Computed values

Task: estimate the PBE result for ordered Na0.8Li0.2F (I4/mmm, tetragonal).
Answer: unit-cell edge length a 3.273 Å, lattice parameter c 22.82 Å, volumetric mass density 2.635 g cm⁻³ and average nearest-neighbor distance ⟨dNN⟩ 2.213 Å

Task: estimate the LDA result for fluorite HfO2.
Answer: cell volume per atom 10.4 Å³/atom
When HfO2 (Fm-3m) is measured, the volume is 11.15 Å³/atom (diffraction).

Q: What does PBEsol give for Y2PbSnO6 (R32)?
A: The ΔEf is -2.32 eV atom⁻¹.

Q: What does PBE give for ordered HfSi0.75Ge0.25 (Cmmm, orthorhombic)?
A: The ΔEf is -0.47 eV atom⁻¹.

Task: estimate the PBE result for WC-type NbN (+2% uniaxial strain parallel to [1-100]) (remark: without LO-TO splitting).
Answer: top zone-centre optical mode 515 cm-1

Q: What does LDA give for Cu2HfVO4 (P4/mmm, tetragonal)?
A: The density of states N(E) averaged over approximately EF ± 0.2 eV is 0.363 states/eV per atom, the spin polarization around the Fermi energy is 44.65 % and the maximum local spin moment is 2.005 Bohr magnetons.

Task: estimate the r2SCAN result for rock-salt SrSe (Fm-3m, cubic).
Answer: calculated lowest direct bandgap 3.237 eV
Experiment gives it a smallest direct gap of 4.47 eV (NaCl structure, 2 K, at X).

Q: What does PBEsol give for ordered NbAs0.5P0.5 (Imm2, orthorhombic) (+3% uniaxial strain parallel to [010])?
A: The first-shell Nb bond distance (max.) is 2.619 Å and the strain averaged over the two transverse directions is -1.036 %.

Task: estimate the PBE result for YbMnO2 (R-3m) (remark: not the ground state).
Answer: me* 0.65 mₑ

Q: What does PBE give for NaBiO2 (C2/c, monoclinic) (+1.5% uniaxial strain parallel to [001])?
A: The direction-averaged hole mass mh (harmonic mean) is 0.672 mₑ, the E_strain is 1.236 meV/atom and the uniaxial normal stress (compression negative) is 1.762 GPa.

Task: estimate the r2SCAN result for AgAl (R-3m, rhombohedral).
Answer: density of states N(E) averaged over approximately EF ± 0.2 eV 0.298 states/eV per atom

Task: estimate the PW91 result for ordered Zr0.5Ti0.5Ge0.5Si0.5S4 (I-4m2, tetragonal) (at p = 10 GPa).
Answer: cell volume per atom 20.2 Å³/atom

Q: What does PBE give for MgSc2N2F2 (F-43m, cubic)?
A: The me* is 0.47 mₑ.

Q: What does PBEsol give for ordered Hf1.5Zr0.5CN (I4/mmm, tetragonal) (ε_biax = -2.25% in the (001) plane, all other strains zero)?
A: The density of states N(E) averaged over approximately EF ± 0.2 eV is 0.213 states/eV per atom, the E_strain is 28.62 meV/atom and the half-trace of the in-plane stress tensor (compression negative) is -18.04 GPa.

Task: estimate the vdW-DF-C09 result for Mn2CoAgSb2 (R3m) (remark: doubtful: it includes the strain energy of another functional's geometry).
Answer: ΔEf 0.25 eV atom⁻¹

Task: estimate the PBEsol result for La2PtAuAl6 (Cm, monoclinic) (at p = 4 GPa).
Answer: first-shell Au bond distance (max.) 2.533 Å and volume change -3.792 %

Q: What does PBE+D3(BJ) give for VPtS2Se2 (C2/m, monoclinic) (+2% uniaxial strain parallel to [001])?
A: The unit-cell edge length a is 11.93 Å, the b is 3.452 Å, the lattice parameter c is 6.249 Å, the volumetric mass density is 6.864 g cm⁻³, the average nearest-neighbor distance ⟨dNN⟩ is 2.424 Å and the minimum first-shell coordination distance d_min of Pt is 2.391 Å.

Task: estimate the PBEsol result for Li4CuInSn2 (R-3m, rhombohedral).
Answer: cell volume per atom 17.0 Å³/atom

Task: estimate the r2SCAN result for ZrS2 (I4_1/amd, tetragonal).
Answer: calculated E_gap 0.65 eV
When ZrS2 (P-3m1) is measured, the band gap is 1.68 eV (n-type).

Q: What does WC give for Mg3O2S (P-3m1, trigonal)?
A: The C13 is 53.40 GPa, the C33 is 240.8 GPa, the C44 is 83.51 GPa, the Hill-averaged Poisson ratio is 0.223, the polycrystalline P-wave velocity is 8.397 km/s and the vt (polycrystal) is 5.014 km/s.

Task: estimate the r2SCAN+rVV10 result for CdPbO2 (P4mm, tetragonal).
Answer: calculated E_gap 1.78 eV

Task: estimate the PBEsol result for LaScO3 (P3m1, trigonal).
Answer: me* 1.01 mₑ

Q: What does MACE-MPA-0 (machine-learned potential) give for HfMoCN (P-6)?
A: The C44 is 69.24 GPa, the Hill-averaged Poisson ratio is 0.386, the polycrystalline P-wave velocity is 5.523 km/s, the vt (polycrystal) is 2.384 km/s and the θD from elastic constants is 351.3 K.

Q: What does PBE give for Sn2PbSi5 (Cmm2, orthorhombic)?
A: The density of states N(E) averaged over approximately EF ± 0.2 eV is 0.076 states/eV per atom.

Task: estimate the rigid-ion Morse (force field) result for MgCoO2 (P3m1) (remark: not the ground state).
Answer: Hill shear modulus 31.43 GPa, E_Hill 86.57 GPa, C11 170.6 GPa, C12 111.3 GPa, C13 98.64 GPa and C33 124.2 GPa

Task: estimate the PET-OMat-S (machine-learned potential) result for NbMo2CN2 (P-6m2, hexagonal) ((11-20)-plane biaxial strain: +1%).
Answer: E_strain 4.889 meV/atom and half-trace of the in-plane stress tensor (compression negative) 7.249 GPa

Task: estimate the PBEsol result for LaMnRuSi2 (I-4m2, tetragonal) (+3% uniaxial strain parallel to [100]).
Answer: density of states N(E) averaged over approximately EF ± 0.2 eV 0.549 states/eV per atom, spin polarization around the Fermi energy -14.76 %, maximum local spin moment 2.418 Bohr magnetons, E_strain 7.568 meV/atom and uniaxial normal stress (compression negative) 4.701 GPa

Q: What does PBE0 give for RbAu (Pm-3m, cubic)?
A: The calculated E_gap is 0.91 eV.

Q: What does PBE give for rock-salt NbC (Fm-3m)?
A: The B0 is 303 GPa.
In the lab, it shows a bulk modulus of 320 GPa (298 K, isothermal).

Task: estimate the r2SCAN result for Tl2CsScF6 (I4/m, tetragonal).
Answer: me* 0.54 mₑ

Task: estimate the MACE-MPA-0 (machine-learned potential) result for Ti2PtNiSi2 (P21/m) (+1.12% shear strain between [100] and [010]).
Answer: E_strain 0.700 meV/atom and stress in shear 1.414 GPa

Task: estimate the WC result for ordered NiGe0.5Si0.5 (Pmn2_1, orthorhombic) (remark: doubtful: it includes the strain energy of another functional's geometry).
Answer: ΔEf -0.45 eV atom⁻¹